Calculated properties

[HISS] InCu3Pd2 (space group P-62m, No. 189), fixed Au2Cu3In cell: density of states within about 0.2 eV of the Fermi level = 0.264 states/eV per atom
[GW (G₀W₀@HSE06)] AlN (space group F-43m), -1.5% uniaxial strain along [111]: calculated smallest direct gap = 6.486 eV; vs experiment: AlN (F-43m): smallest direct gap 5.93 eV (film, spectroscopic ellipsometry)